Within PBEsol, BaEu2Cu6Al3 (space group C2/m) (+3.6% (010) biaxial strain) is found to have a magnetic moment of 1.18 μB/atom.
Measurements on Fe3C (cementite, Pnma) find a saturation moment per atom of 1.2 μB (291 K, average per Fe atom at 18 C). Within SCAN, ε-Fe3C is found to have a magnetic moment of 1.67 μB/atom.
TiVO3 (space group R3c) was studied in ωB97X, where its magnetic moment equals 0.00 μB/atom.
Within r2SCAN, V2Pt2S6TeSe (space group P1) (ferromagnetic) is found to have a magnetic moment of 0.17 μB/atom.
Within r2SCAN, Fe5Pt2PdNi2 (space group P4/mmm) (-2.4% (100) biaxial strain) is found to have a magnetic moment of 1.74 μB/atom.
C4H12Br4FeP (space group F-43m) (at 0.5 gigapascals) was studied in HISS, where its magnetic moment equals 0.23 μB/atom.
Within r2SCAN, UAl2 (space group Fd-3m) (uniaxial strain ∥ [001]: +2%) is found to have a magnetic moment of 0.99 μB/atom.
Co2Te (space group Cmcm) was studied in rev-vdW-DF2, where its magnetic moment equals 0.71 μB/atom.
Within r2SCAN, GdNbSe4 (space group C2/c) is found to have a magnetic moment of 1.17 μB/atom.
As measured, CuFeO2 (R-3m) has a saturation moment per atom of 1.25 μB (delafossite, rhombohedral, powder, in a saturating field, 8 K, pulsed-field magnetization). Within r²SCAN+SOC, delafossite CuFeO2 (space group R-3m) is found to have a magnetic moment of 1.25 μB/atom.
Co4Fe3Ni (space group P-4m2) (at 3 gigapascals) was studied in MS-PBEl, where its magnetic moment equals 1.94 μB/atom.
Experiment gives unstrained URhAl (P-62m) a saturation moment per atom of 0.35 μB (single crystal, 2 K, SQUID magnetometry). URhAl (space group P-62m) (uniaxial strain ∥ [0001]: +2.25%) was studied in PBEsol+SOC, where its magnetic moment equals 0.49 μB/atom.
Within MS-PBEl, Co5Al (space group P-62m) (-2% biaxial strain in the (0001) plane) is found to have a magnetic moment of 1.29 μB/atom.
Ti2CrCN2 (space group Fmm2) (at 8 gigapascals) was studied in r²SCAN+rVV10, where its magnetic moment equals 0.00 μB/atom.
Within PBEsol, Zr4V5 (space group I4/mmm) is found to have a magnetic moment of 0.03 μB/atom.
MgCoPt2B (space group P4/mmm) (using the MgCoNi2B cell parameters) was studied in MGGAC, where its magnetic moment equals 0.18 μB/atom.